compound, space group, system, functional, remark, result, experiment
In₆TeO₁₂, #148, -, TASK, -, onset of strong absorption (10 per μm) 4.381 eV; reflectance at 589 nm 9.837 %; refractive index at 589 nm 1.914; extinction coefficient at 589 nm 0.000; refractive index at 193 nm 1.959; extinction coefficient at 193 nm 0.462, -
Al₃GaP₃As, #8, "neutral interstitial Cu (Cuᵢ), 32-atom supercell, referenced to the pure elements", WC, doubtful: it includes the strain energy of another functional's geometry, defect formation energy 2.00 eV, -
hcp Cu, -, "In substitutional (In_Cu), +1.5% biaxial strain in the (0001) plane, 1/36 doping", LDA, doubtful, density of states within about 0.4 eV of the Fermi level 0.317 states/eV per atom, -
Tl2ZrF6, P-3m1, "(10-10) surface, 10.5 Å film", HSE06, -, electron affinity 1.71 eV, -
Cu₄Mg₂Ca(101) slab, #140, 11.1 Å slab, HSE06, -, theoretical band gap 0.00 eV, -
corundum-type V2O3, R-3c, -, PBEsol, doubtful, volume 9.3 Å³/atom, volume = 9.91 Å³/atom (diffraction)
BaHSeBr, #36, -, r2SCAN+D3(BJ), -, theoretical band gap 3.46 eV, -
PtCuF₆, #148, "Rh-on-Pt substitution (Rh_Pt), 1 out of 4", WC, doubtful: it includes the strain energy of another functional's geometry, substitution energy -1.04 eV, -
Sb₂S₃, #11, -, rVV10, -, energy of formation -0.34 eV/atom, Sb2S3 (Pnma): formation enthalpy = -36 kcal/mol (298 K)
Ga₂Ag₃Sc₂(100) slab, #65, 10.3 Å slab, r2SCAN, doubtful: the differences between the cells may be largely numerical noise or rounding, work function 3.85 eV, -
Ac₂S₂Te(101̄1) slab, #164, 11.1 Å slab, HSE06, -, mean distance to the nearest neighbour 2.938 Å; distance between the film's outermost nuclei 9.676 Å; shortest distance between two atoms 2.743 Å, -
RhNb₃, #123, -, vdW-DF3-opt1, -, density of states within about 0.4 eV of the Fermi level 0.924 states/eV per atom, -